Simulation summary

PBE predicts that a 2D slab of NbSeTe (isotropic in-plane strain of -1%) has a density of states within about 0.2 eV of the Fermi energy of 0.947 states/eV per atom.

PBE predicts that CsRbMg<sub>2</sub>Br<sub>6</sub> in #187 has a calculated lowest direct bandgap of 3.922 eV.

In the lab, MnPd (CuAuI type, P4/mmm) shows an ordered moment of 4.4 μB (for Mn, 298 K, neutron diffraction). r2SCAN gives L10 MnPd (remark: not the ground state) a Fermi velocity averaged over the Fermi surface of 8.030 10⁵ m/s, a degree of spin polarisation around E<sub>F</sub> of -15.13 % and a maximum local spin moment of 4.152 Bohr magnetons.

r2SCAN gives Al2AsSb in P3m1 a Debye temperature Θ<sub>D</sub> from the average sound velocity of 337.5 K.

When BaMnO3 (P63/mmc) is measured, the ordered moment is 1.31 μB (for Mn, 1.7 K, neutron powder diffraction). PBE predicts that 2H-BaMnO<sub>3</sub> in #194 (antiferromagnetic order between adjacent (0001) planes) has a maximum local spin moment of 2.490 Bohr magnetons and an energy difference ΔE with respect to the ferromagnetically initialised state of -226.0 meV per Mn atom.

As measured, BAs (F-43m) has a highest zone-centre phonon of 697.7 cm⁻¹ (zinc blende, single crystal, Raman spectroscopy). RPBE gives cubic BAs in #216 (remark: without LO-TO splitting) a highest-frequency Γ mode without LO–TO splitting of 681 1/cm.

SevenNet-l3i5 (machine-learned potential) predicts that Hf<sub>3</sub>TiO<sub>8</sub> in #121 (in the Hf<sub>3</sub>ZrO<sub>8</sub> lattice) (remark: without LO-TO splitting) has a highest-frequency Γ mode without LO–TO splitting of 702 1/cm.

GFN1-xTB (tight binding) predicts that Ga<sub>5</sub>Al<sub>2</sub>P<sub>2</sub>As<sub>5</sub> in #160 has an elastic stiffness coefficient c<sub>44</sub> of 27.73 GPa.

As measured, unstrained CrN (fcc, Fm-3m) has a density of 6.12 g/cm³. PBEsol predicts that CrN in #139 (under biaxial strain of -1.2% in the (100) plane) has a c lattice constant of 4.011 angstrom, a crystallographic density D<sub>x</sub> of 6.595 g/cm^3, an average nearest-neighbour interatomic distance of 2.005 angstrom, a shortest center-to-vertex distance in the N coordination polyhedron of 2.005 angstrom, a longest N–neighbour distance in the first coordination sphere of 2.036 angstrom and an ε<sub>⊥</sub> (normal to the (100) plane) of 0.850 %.

WC gives BaCaOSe in #123 (under an applied pressure of 3 GPa) a calculated lowest direct bandgap of 1.478 eV.

PBE+D3(BJ) predicts that Nb2W3S5Se5 in Cm has a crystallographic density D<sub>x</sub> of 7.508 g/cm^3, an average nearest-neighbour interatomic distance of 2.463 angstrom, a lattice constant a of 12.38 angstrom, a lattice parameter b of 3.282 angstrom, a c lattice constant of 14.72 angstrom and an angle β between the conventional lattice vectors a and c of 106.9 °.

LDA gives Ge2SbGaTe5 in P3m1 (+2% biaxial strain in the (0001) plane) (remark: doubtful) a density of states within about 0.2 eV of the Fermi energy of 0.250 states/eV per atom.